{"compound": "Ru2Ni3Cu2", "space_group": "R-3m", "system": "(11-20) surface, 3.9 Å film", "method": "DFT (PBEsol)", "workfunction [eV]": 4.44}
{"compound": "(110) Rh4Pt surface", "space_group": "I4/m, tetragonal", "system": "8.5 Å film", "method": "DFT (r2SCAN)", "workfunction [eV]": 4.67}
{"compound": "(100) La3Si2C2 surface", "space_group": "I4/mmm, tetragonal", "system": "3.8 Å film", "method": "DFT (r2SCAN)", "workfunction [eV]": 2.30}
{"compound": "(100) Ir3RhAl4 surface", "space_group": "I4/mmm, tetragonal", "system": "4.2 Å film", "method": "hybrid DFT (HSE06)", "workfunction [eV]": 4.97}
{"compound": "(100) trinickel aluminide surface", "space_group": "Pmmn, orthorhombic", "system": "8.1 Å film", "method": "SCAN+rVV10", "workfunction [eV]": 5.10}
{"compound": "(110) AuAgCu2 surface", "space_group": "Pmmm, orthorhombic", "system": "8.8 Å film", "method": "hybrid DFT (HSE06)", "workfunction [eV]": 4.76}
{"compound": "(100) MgNi2Si2 surface", "space_group": "I4/mmm, tetragonal", "system": "5.7 Å film", "method": "r2SCAN+rVV10", "workfunction [eV]": 4.55}
{"compound": "(100) WMo10 surface", "space_group": "C2/m, monoclinic", "system": "14.3 Å film", "method": "hybrid DFT (HSE06)", "workfunction [eV]": 4.32}
{"compound": "(010) CaNi2In2 surface", "space_group": "C2/m, monoclinic", "system": "9.9 Å film", "method": "DFT (PBEsol)", "workfunction [eV]": 3.85}
{"compound": "(11-20) Cu6Zn surface", "space_group": "R-3, rhombohedral", "system": "10.1 Å film", "method": "DFT (LDA)", "workfunction [eV]": 4.78}
{"compound": "(11-20) ordered ScP0.5As0.5 surface", "space_group": "P6_3/mmc, hexagonal", "system": "5.6 Å film", "method": "DFT (PBEsol)", "workfunction [eV]": 4.24}
{"compound": "EuPdP", "space_group": "P63/mmc", "system": "(11-20) surface, 6.2 Å film", "method": "DFT (PBEsol)", "workfunction [eV]": 3.88}
{"compound": "(10-10) Sc3PdAl3Si2 surface", "space_group": "P-62m, hexagonal", "system": "5.7 Å film", "method": "WC", "workfunction [eV]": 3.16}
{"compound": "KSrSb", "space_group": "P63/mmc", "system": "(10-10) surface, 5.0 Å film", "method": "hybrid DFT (HSE06)", "workfunction [eV]": 3.44}
{"compound": "Zr3Ta2C5", "system": "(100) thin film, about 14 Å thick ({211} on the underlying cubic axes)", "method": "DFT (r2SCAN)", "workfunction [eV]": 4.59}
{"compound": "1T-tantalum disulfide", "space_group": "P-3m1, trigonal", "system": "2D slab, 3 layers", "measured": "TaS2 (P-3m1): work function = 5.2 eV", "method": "vdW-DF-cx", "workfunction [eV]": 5.23}
{"compound": "(001) RuIr3Co surface", "space_group": "C2/m, monoclinic", "system": "10.1 Å film", "method": "DFT (r2SCAN)", "remark": "doubtful", "workfunction [eV]": 5.19}
{"compound": "(11-20) AgAl7 surface", "space_group": "R-3m, rhombohedral", "system": "5.7 Å film", "method": "DFT (r2SCAN)", "workfunction [eV]": 4.25}
{"compound": "(110) Mg5AgIn4 surface", "space_group": "P4/mmm, tetragonal", "system": "4.6 Å film", "method": "DFT (r2SCAN)", "remark": "doubtful", "workfunction [eV]": 3.89}
{"compound": "(110) Ba4PtAg2 surface", "space_group": "C2/m, monoclinic", "system": "13.5 Å film", "method": "DFT (PBEsol)", "workfunction [eV]": 2.42}
{"compound": "(311) RhIn2 surface", "space_group": "Fm-3m, cubic", "system": "11.4 Å film", "method": "r2SCAN+SOC", "workfunction [eV]": 4.12}
{"compound": "(0001) Ru3Co surface", "space_group": "P6_3/mmc, hexagonal", "system": "4.2 Å film", "method": "PBEsol+SOC", "workfunction [eV]": 5.17}
{"compound": "Sc2N", "system": "(001) thin film, about 7 Å thick, with Ga for the outermost Sc", "method": "hybrid DFT (HSE06)", "remark": "doubtful", "workfunction [eV]": 2.96}
{"compound": "(10-10) ScNi3Ga2 surface", "space_group": "P6_3/mmc, hexagonal", "system": "7.0 Å film", "method": "DFT (PBEsol)", "workfunction [eV]": 4.60}
{"compound": "PdAu2Zn2", "space_group": "R-3m", "system": "(10-11) surface, 10.8 Å film", "method": "hybrid DFT (HSE06)", "workfunction [eV]": 4.07}
{"compound": "(101) Zr5Te4 surface", "space_group": "I4/m, tetragonal", "system": "3.6 Å film", "method": "DFT (PBEsol)", "workfunction [eV]": 4.11}
{"compound": "Y3Au2Zn", "system": "(110) thin film, about 13 Å thick, with Cu for the outermost Au", "method": "hybrid DFT (HSE06)", "workfunction [eV]": 3.32}
{"compound": "(10-10) LaNi2Ga surface", "space_group": "P6_3/mmc, hexagonal", "system": "3.6 Å film", "method": "DFT (PBEsol)", "workfunction [eV]": 3.10}
{"compound": "(11-20) HfZr2NbN4 surface", "space_group": "R-3m, rhombohedral", "system": "8.0 Å film", "method": "DFT (r2SCAN)", "workfunction [eV]": 3.24}
{"compound": "(010) Ag3SeF2 surface", "space_group": "Immm, orthorhombic", "system": "5.2 Å film", "method": "HSE03+SOC", "remark": "doubtful", "workfunction [eV]": 5.54}
{"compound": "Nb3WMo2", "system": "(001) thin film, about 14 Å thick ({110} on the underlying cubic axes), with Si for the outermost Mo", "method": "hybrid DFT (HSE06)", "workfunction [eV]": 4.43}
{"compound": "YIrO4", "space_group": "P21/c", "system": "(001) surface, 10.8 Å film", "method": "DFT (PBEsol)", "workfunction [eV]": 4.71}